Calculated properties

Task: estimate the vdW-DF result for MoO₅W (Amm2, orthorhombic).
Answer: enthalpy of formation -2.2 eV atom⁻¹

Q: What does GGA-PBE give for ordered K₃Ta₀.₅Nb₀.₅O₈ (C2, monoclinic) (-1% biaxial strain in the (001) plane)?
A: The energy relative to the unstrained structure is 0.804 meV atom⁻¹ and the mean biaxial stress (tension positive) is -0.585 GPa.

Task: estimate the Stillinger-Weber (force field) result for ordered HgS₀.₅Se₀.₅ (P3m1, trigonal) (-1.2% biaxial strain in the (0001) plane).
Answer: energy relative to the unstrained structure 2.394 meV atom⁻¹ and mean biaxial stress (tension positive) -1.215 GPa

Task: estimate the GGA-PBE result for a 2D slab of MoSe₄Ta.
Answer: mean density of states in a window of roughly ±0.2 eV centred on EF 0.578 states/eV per atom

Task: estimate the GGA-PBEsol result for a 2D slab of ordered FeS₀.₅Se₀.₅ (+1.5% uniaxial strain along a shortest lattice vector) (remark: doubtful).
Answer: smallest first-neighbour distance of iron 2.131 Å

Task: estimate the LDA result for ordered Sn₀.₂₅Ge₀.₇₅S (Pm, monoclinic).
Answer: mh* (harmonic average over directions) 0.432 mₑ

Task: estimate the rVV10 result for B₃InP₄ (Amm2, orthorhombic).
Answer: mean density of states in a window of roughly ±0.4 eV centred on EF 0.104 states/eV per atom

Task: estimate the GGA-PBE result for CrH₃K (Pm3̄m, cubic).
Answer: enthalpy of formation 0.0 eV atom⁻¹

Q: What does r²SCAN give for ordered Hf₀.₁₂₅Ti₀.₈₇₅Si₀.₈₇₅Ge₀.₁₂₅ (Pm, monoclinic) (at 4.5 GPa)?
A: The lattice parameter a is 6.514 Å, the unit cell dimension b is 3.632 Å, the c is 9.996 Å, the D_calc is 5.496 g cm⁻³, the mean nearest-neighbor separation is 2.476 Å and the smallest first-neighbour distance of hafnium is 2.614 Å.

Task: estimate the GGA-PBEsol result for antiperovskite CNi₃Zn (+1% biaxial strain in the (001) plane).
Answer: mean density of states in a window of roughly ±0.2 eV centred on EF 0.813 states/eV per atom, energy relative to the unstrained structure 2.744 meV atom⁻¹ and mean biaxial stress (tension positive) 4.165 GPa

Task: estimate the GGA-PBEsol result for HgZnSe2 (P3m1).
Answer: mean atomic volume 26 Å³ per atom

Q: What does WC give for a 2D slab of S₂V?
A: The WF is 5.6 eV.

In the lab, Pd (Fm-3m) shows a shear modulus of 48 GPa (fcc, 293 K), a Young's modulus of 113 GPa (291 K), a C11 of 227 GPa (fcc, 300 K), a C12 of 176 GPa (single crystal, 300 K) and a C44 of 71.73 GPa (fcc, single crystal, 300 K, adiabatic).
Task: estimate the PET-OMAD-S (machine-learned potential) result for face-centered cubic Pd.
Answer: Hill-averaged shear modulus GH 32.33 GPa, modulus of elasticity (Hill average) 92.18 GPa, c11 219.8 GPa, c12 198.9 GPa and c44 65.59 GPa

Task: estimate the GGA-PBE result for Co4GeBi (P-6m2).
Answer: enthalpy of formation 0.3 eV atom⁻¹

Task: estimate the PBE+D3(BJ) result for SSeTi (P6̄m2, hexagonal) (P-6m2 order with 50% unlike pairs) (remark: doubtful).
Answer: mean density of states in a window of roughly ±0.4 eV centred on EF 0.391 states/eV per atom

As measured, Se (P3121) has a highest zone-centre phonon of 237 cm⁻¹ (trigonal, A1 mode, Raman scattering).
Q: What does PET-MAD-S 1.6+D3(BJ) (machine-learned potential) give for trigonal Se (remark: without LO-TO splitting)?
A: The highest phonon wavenumber at q = 0 (without LO–TO splitting) is 220 1/cm.

Experimentally, PdTe2 (P-3m1) has a volume of 23.90 Å³/atom (113 K, diffraction).
Task: estimate the optB88-vdW result for PdTe₂ (Pa3̄, cubic).
Answer: mean atomic volume 26 Å³ per atom

Q: What does LAK give for Zr3CN2 (C2/m) (on the lattice of Ti3CN2)?
A: The mean density of states in a window of roughly ±0.4 eV centred on EF is 0.211 states/eV per atom.

Q: What does LDA+U give for BiRuO3 (R3m) (on the lattice of BiAlO3) (remark: doubtful)?
A: The largest on-site spin moment is 0.000 μ_B.

Task: estimate the GGA-PBE result for alpha-quartz-type AlO₄P.
Answer: calculated minimum direct band gap 5.695 eV

Task: estimate the PET-MAD-S 1.6 (machine-learned potential) result for chalcopyrite As₂SnZn.
Answer: minimum optical phonon frequency ω_min at the Γ point (imaginary modes negative) 71.63 1/cm

Q: What does GGA-PBE give for NbMo2CN2 (P-6m2) (remark: doubtful: it includes the strain energy of another functional's geometry)?
A: The enthalpy of formation is -0.6 eV atom⁻¹.

Task: estimate the GGA-PBE result for ordered TiTa₀.₅Nb₁.₅N₃ (Cm, monoclinic) (+2.4% biaxial strain in the (100) plane) (remark: doubtful: the average over energy may be far from the value at the Fermi level itself, and can even change the other way).
Answer: mean density of states in a window of roughly ±0.4 eV centred on EF 0.448 states/eV per atom

Q: What does GFN1-xTB (tight binding) give for Sn (Imma, orthorhombic) (-4.5% biaxial strain in the (001) plane, other dimensions held) (remark: doubtful)?
A: The energy relative to the unstrained structure is 90.61 meV atom⁻¹ and the mean biaxial stress (tension positive) is -16.04 GPa.

Q: What does GLLB-SC give for B6N5Sb (R32)?
A: The mh* (harmonic average over directions) is 0.386 mₑ.

In the lab, BrCu (F-43m) shows a bulk modulus of 38.7 GPa.
Task: estimate the MACE-MPA-0 (machine-learned potential) result for γ-BrCu (F4̄3m, cubic).
Answer: bulk modulus 39 GPa

Task: estimate the GGA-PBEsol result for Mn2FePt3 (Pmmm) (remark: not the ground state).
Answer: mean atomic volume 14 Å³ per atom

Q: What does GGA-PBE give for hexagonal antiperovskite Ba₃BiN?
A: The mean atomic volume is 36 Å³ per atom.

Task: estimate the GGA-PBE result for SnMoO4 (Cmmm) (+1.5% biaxial strain in the (001) plane, other dimensions held) (remark: doubtful).
Answer: energy relative to the unstrained structure 5.715 meV atom⁻¹

Task: estimate the PBE0 result for La₃N₃O₄Si₂ (Immm, orthorhombic).
Answer: calculated minimum direct band gap 3.333 eV

Task: estimate the r2SCAN+rVV10 result for Al₂O₆SnSr (P4/mmm, tetragonal) (remark: doubtful).
Answer: mean density of states in a window of roughly ±0.2 eV centred on EF 0.123 states/eV per atom

Task: estimate the SevenNet-l3i5 (machine-learned potential) result for γ′-Fe₃NNi.
Answer: mean atomic volume 11 Å³ per atom